Simulation summary

Compound, Symmetry, System, Method, Remark, Result, lab value
SnGe3Si, Cm, "P substituting for Ge (site 1 of 6), 1 in 18", HSE06, -, computed widest gap near the Fermi level 0.464 eV; computed gap between filled and empty levels 0.000 eV, -
GaAl₄B₃N₈, Cm, "neutral gallium-on-aluminum antisite (GaAl) (site 4 of 4), calculated in a cell of 32 atoms", ωB97X, -, computed widest gap near the Fermi level 11.01 eV; computed gap between filled and empty levels 11.01 eV, -
sodium orthothioborate, C2/c, "chlorine atom occupying a sulfur lattice site (ClS) (site 2 of 2), 1 out of 12", HLE16, -, computed widest gap near the Fermi level 1.663 eV; computed gap between filled and empty levels 1.663 eV, -
zirconium germanate, I4₁/a, "manganese atom occupying a germanium lattice site (MnGe), 1 out of 4", r2SCANh, -, computed widest gap near the Fermi level 2.759 eV; computed gap between filled and empty levels 2.759 eV; net spin moment of the cell 3 μB; largest spin moment on one atom 2.591 μB, -
niobium trisulfide-I, P1̄, -, HSE06+D3(BJ), -, computed widest gap near the Fermi level 0.950 eV; computed gap between filled and empty levels 0.950 eV, band gap 1.0 eV (photoconduction edge)
ordered GaSe₀.₆₂₅S₀.₃₇₅, P3m1, "neutral selenium vacancy (VSe) (site 4 of 5), calculated in a cell of 48 atoms", optPBE-vdW, -, computed widest gap near the Fermi level 0.591 eV; computed gap between filled and empty levels 0.591 eV, -
cubic magnesium peroxide, -, -, r2SCAN+SOC, -, computed widest gap near the Fermi level 4.586 eV; computed gap between filled and empty levels 4.586 eV, "MgO2 (Pa-3): optical gap 4.41 eV (nanostructure, UV-Vis absorption)"
YSc₂In₃N₆, Pmm2, -, GGA-PBEsol, -, computed widest gap near the Fermi level 1.291 eV; computed gap between filled and empty levels 1.291 eV, -
α-UH₂O₄, -, -, HSE06, -, computed widest gap near the Fermi level 3.932 eV; computed gap between filled and empty levels 3.932 eV, -
HfPtS₄, P3̄m1, -, TASK, -, computed widest gap near the Fermi level 1.402 eV; computed gap between filled and empty levels 1.402 eV, -
Ga₂AlN₃, Pm, "neutral aluminum-on-gallium antisite (AlGa) (site 3 of 4), calculated in a cell of 24 atoms", HSE06, -, computed widest gap near the Fermi level 3.873 eV; computed gap between filled and empty levels 3.873 eV, "Ga2AlN3 (alloy, P63mc): band gap 4.09 eV (film, photoluminescence peak)"
TaWReS₆, -, "chlorine atom occupying a sulfur lattice site (ClS) (next to 1 Re and 2 W) in a sheet, 1 out of 30", HISS, -, computed widest gap near the Fermi level 1.637 eV; computed gap between filled and empty levels 1.637 eV; net spin moment of the cell 1 μB; largest spin moment on one atom 0.678 μB, -
MgZn₇SeTe₇, Cm, "neutral zinc vacancy (VZn) (site 1 of 7), calculated in a cell of 32 atoms", HSE06, "doubtful: the run may have ended in a false, metastable or unconverged electronic or spin state", computed widest gap near the Fermi level 1.809 eV; computed gap between filled and empty levels 0.000 eV, -
RbEuS₂O₈, C2/c, -, HSE06, -, computed widest gap near the Fermi level 3.733 eV; computed gap between filled and empty levels 2.923 eV; largest spin moment on one atom 5.979 μB, -
Ta2VO6, P42/mnm, "Ru substituting for V, 1 in 4", PBEsol+U, not the ground state, computed widest gap near the Fermi level 0.300 eV; computed gap between filled and empty levels 0.300 eV, -
silver thioarsenate, Pmn2₁, "lithium atom occupying an arsenic lattice site (LiAs), 1 out of 4", r²SCAN, -, computed widest gap near the Fermi level 0.455 eV; computed gap between filled and empty levels 0.000 eV, -
palladium(II) oxychloride, I4₁/amd, "nitrogen atom occupying an oxygen lattice site (NO), 12.5% N doping", HSE06, -, computed widest gap near the Fermi level 1.638 eV; computed gap between filled and empty levels 0.828 eV; net spin moment of the cell 1 μB; largest spin moment on one atom 0.189 μB, -
Pm2O3, P-3m1, "neutral O interstitial, 30-atom cell", HSE06, 4f levels left out, computed widest gap near the Fermi level 5.227 eV; computed gap between filled and empty levels 5.227 eV, -
LuSbI6, C2, -, OFR2, -, computed widest gap near the Fermi level 2.476 eV; computed gap between filled and empty levels 2.476 eV, -
Zn₂NI, Pnma, "tellurium atom occupying an iodine lattice site (TeI), 1 out of 8", DD-r2SCANH, -, computed widest gap near the Fermi level 1.773 eV; computed gap between filled and empty levels 1.773 eV; net spin moment of the cell 1 μB; largest spin moment on one atom 0.453 μB, -
8H-silicon carbide, -, -, B3LYP, -, computed widest gap near the Fermi level 3.419 eV; computed gap between filled and empty levels 3.419 eV, "band gap 2.86 eV (8H, indirect, exciton gap)"
rhombohedral graphite (C), R-3m, "Cl substituting for C, 3.12% Cl", B3PW91, doubtful, computed widest gap near the Fermi level 0.598 eV; net spin moment of the cell 1 μB, "undoped C (diamond): band gap 5.5 eV (indirect, CVD diamond, EELS)"
zinc blende ZnS, F4̄3m, "rhenium atom occupying a zinc lattice site (ReZn), 12.5% Re doping", HSE06, -, computed widest gap near the Fermi level 1.221 eV; computed gap between filled and empty levels 0.000 eV; net spin moment of the cell 1 μB; largest spin moment on one atom 0.669 μB, "undoped ZnS (β, F-43m): band gap 3.6 eV (0 K)"
SrHOBr, C2/m, -, GW (G0W0@r2SCAN), -, computed widest gap near the Fermi level 6.835 eV; computed gap between filled and empty levels 6.835 eV, -